Calculated properties

LaTiAl2O6 in R32
functional: HSE06
magnetic moment: 0.10 μB/atom

inverse trirutile Cr2WO6 in P42/mnm, spins ferromagnetic
functional: r2SCAN
magnetic moment: 0.67 μB/atom

VO2 in P21/c, on the lattice of ZrO2
functional: PBE
magnetic moment: 0.33 μB/atom

Ni2PClBr2, sheet, +3% uniaxial strain in its plane, at right angles to a shortest lattice vector, other dimensions held
functional: PBEsol
magnetic moment: 0.18 μB/atom

La2CoTiO6 in Fm-3m
functional: r2SCAN
remark: not the ground state
magnetic moment: 0.30 μB/atom

Ag2FeF5 in I41/amd
functional: PBE+U
magnetic moment: 0.62 μB/atom

VWO4 in Pc
functional: PBEsol
magnetic moment: 0.19 μB/atom

Fe3In2 in R-3m, +1% biaxial strain in the (0001) plane
functional: PBE
magnetic moment: 1.20 μB/atom

L12 Fe3Ni in Pm-3m, on the lattice of Fe3Ga
functional: MS2
magnetic moment: 2.20 μB/atom

CrSb2 in Pnn2, -3.6% uniaxial strain along [010]
functional: revTPSS
magnetic moment: 0.00 μB/atom
experimental value: unstrained CrSb2 (I4/mcm): saturation moment per atom 0.4 μB (saturation moment)

LiCrW2O8 in C2/c
functional: r2SCAN
magnetic moment: 0.25 μB/atom

TaCoAl2 in Fmmm
functional: LDA
magnetic moment: 0.00 μB/atom

CaTiCd4Sb4 in P2/m
functional: PBEsol
magnetic moment: 0.18 μB/atom

KCrO2 in R-3m
functional: PBEsol
remark: not the ground state
magnetic moment: 0.75 μB/atom

MnNiAlSn in F-43m
functional: PBE
magnetic moment: 0.90 μB/atom

Li2VSe2 in P-4m2, P-4m2 order with 67% unlike pairs
functional: r2SCAN
magnetic moment: 0.60 μB/atom

NiPtAu2 in P-6m2
functional: LDA
magnetic moment: 0.06 μB/atom

NiPS4 in C2/m
functional: HSE06
magnetic moment: 0.17 μB/atom

Fe3CoNi2 in C2/m, +1% uniaxial strain along [001]
functional: PBEsol
magnetic moment: 1.78 μB/atom

Cr2PAs in P-6m2, at 1.5 GPa
functional: optB88-vdW
magnetic moment: 1.10 μB/atom

TiCrTe2 in P-3m1
functional: r2SCAN
magnetic moment: 1.23 μB/atom

calcite-type FeBO3 in R-3c, spins ferromagnetic
functional: PBEsol
magnetic moment: 0.98 μB/atom

MnCoFe2 in C2/m, +3.38% shear strain between [100] and [010]
functional: r2SCAN
magnetic moment: 2.51 μB/atom

MnPtGe in P42/mmc
functional: PBEsol
magnetic moment: 1.36 μB/atom
experimental value: MnPtGe (P-62c): saturation moment per atom 1.1 μB (powder, 1.8 K, SQUID magnetometry)

KVSe2 in R3m
functional: r2SCAN
magnetic moment: 0.50 μB/atom

FeCoNi in P3m1
functional: PBEsol
magnetic moment: 1.55 μB/atom
experimental value: Fe0.3333Co0.3333Ni0.3333 (alloy, Fm-3m): saturation moment per atom 1.7 μB (5 K, SQUID magnetometry)

GdPtGe2 in Immm
functional: PBE+U
magnetic moment: 0.00 μB/atom

NiAs-type MnSb
functional: PBEsol
magnetic moment: 1.57 μB/atom
experimental value: saturation moment per atom 1.76 μB (0 K)

cubic CoZrF6 in Fm-3m, +2% biaxial strain in the (110) plane
functional: LDA
magnetic moment: 0.38 μB/atom

D03 Fe3Ga
functional: PBE
magnetic moment: 1.48 μB/atom

MoVSe4 in P-6m2, -2.25% biaxial strain in the (0001) plane, other dimensions held
functional: rev-vdW-DF2
magnetic moment: 0.12 μB/atom

Cd2MnWO6 in Fm-3m
functional: r2SCAN
magnetic moment: 0.00 μB/atom